Computed values

According to PET-OMat-S (machine-learned potential), BaSrCdAs2 in Cmc21 has a V/N of 31 Å^3/atom.
According to SevenNet-l3i5 (machine-learned potential), Cu₃AgO₄ in Pmmm, #47 has a V/N of 12 Å^3/atom.
At the r²SCAN level, a substitutional boron impurity at the nitrogen site (B_{N}) in Ti₂ZnN MAX phase (site fraction 1/8) shows a DOS within ~0.4 eV of EF of 0.517 states/eV per atom.
At the HSE level, a film with its surfaces parallel to the (001) planes of TaMo (film thickness ~11 Å, {110}-oriented with respect to the parent cubic axes) shows a work function φ of 4.9 eV.
At the r²SCAN level, SrCaAu3Ag in C2 shows a V/N of 24 Å^3/atom.
At the r²SCAN level, a substitutional aluminum impurity at the gallium site (Al_{Ga}) in V₅Ga₂Si in I4/mcm, #140 (x_Al = 12.5%) shows an a-axis length of 6.315 angstrom, a cell length c of 10.89 angstrom, a ⟨d⟩ from the doped site to its 9 NNs of 2.521 angstrom and an atomic volume change ΔΩ/Ω0 of 0.088 %.
At the r²SCAN level, CaMg₆Y₂ in P3̄1m, #162 shows a DOS within ~0.4 eV of EF of 0.808 states/eV per atom.
At the r2SCAN+SOC level, a (001) slab of Ti₂As in Pnma, #62 (12.2 Å slab) shows a work function φ of 4.0 eV.
At the HISS level, a (112̄0) slab of ilmenite-type ZnSiO₃ (9.5 Å slab) shows an E_vac − E_VBM of 8.9 eV.
According to MACE-MPA-0 (machine-learned potential), beta-HCoO₂ has a V/N of 8 Å^3/atom. Experiment gives HCoO2 (P63/mmc) a volume of 7.77 Å³/atom (diffraction).
At the LDA+U+SOC level, GdNi₂ in Fd3̄m, #227 shows a DOS within ~0.4 eV of EF of 0.645 states/eV per atom, a maximum local spin moment of 6.908 Bohr magnetons and a maximum on-site orbital magnetic moment (absolute value) of 0.010 Bohr magnetons.
According to HSE, the (110) surface of RuPtNi3Al5 in P4mm (4.2 Å film) has a calculated energy band gap of 0.0 eV.
At the TM level, a (101̄0) slab of TiWP₂ in P3̄m1, #164 (11.0 Å slab) shows a DOS within ~0.2 eV of EF of 0.755 states/eV per atom.
According to LDA, Sb substituting for Se (site 4 of 6) in CaAsSe3 in P1 (1 in 18) (remark: doubtful: it includes the strain energy of another functional's geometry) has a substitutional energy of 1.3 eV.
According to r²SCAN, a substitutional tellurium impurity at the phosphorus site (Te_{P}) in Ca₅SbP₂ in Fmmm, #69 (site fraction 1/8) has an a-axis length of 11.34 angstrom, a b lattice parameter of 11.29 angstrom, a cell length c of 13.77 angstrom, a ⟨d⟩ from the doped site to its 8 NNs of 3.144 angstrom and an atomic volume change ΔΩ/Ω0 of 1.867 %.
At the HSE level, the (11-20) surface of ZrPdAg in P63/mmc (9.4 Å film) (remark: doubtful: it includes the strain energy of another functional's geometry) shows a surface formation energy of 1.4 J/m^2.
According to HSE, the (100) surface of VRu4Ge3 in I4/mmm (10.6 Å film) (remark: doubtful) has a DOS within ~0.2 eV of EF of 0.227 states/eV per atom.
According to HISS, a substitutional lead impurity at the indium site (Pb_{In}) in Ir₅In₂Sn₅ in I4mm, #107 (site fraction 1/6) (remark: doubtful: the average over energy may be far from the value at the Fermi level itself, and can even change the other way) has a DOS within ~0.4 eV of EF of 0.316 states/eV per atom.
According to r²SCAN, the (110) surface of Cd2ZnSSe2 in Cmc21 (6.2 Å film) has an E_vac − E_VBM of 5.8 eV.
According to HSE, a (110) slab of InAlAsSb in Pmn2₁, #31 (15.0 Å slab) has an E_vac − E_VBM of 5.3 eV.
At the GGA-PBEsol level, Ba2Fe2OS2F2 in I4/mmm shows a DOS within ~0.4 eV of EF of 0.454 states/eV per atom, a spin polarization around the Fermi energy of -31.73 % and a maximum local spin moment of 3.144 Bohr magnetons.
According to r²SCAN, the (010) surface of TiTaNi2Si2 in Amm2 (5.9 Å film) has a surface formation energy of 2.2 J/m^2.
At the HSE level, Ac₂La₄O₈IBr in I4/mmm, #139 shows a calculated energy band gap of 4.1 eV.
At the GGA-PBEsol level, a (001) slab of Ni₃Si₄ in C2/m, #12 (4.5 Å slab) shows a surface formation energy of 1.8 J/m^2.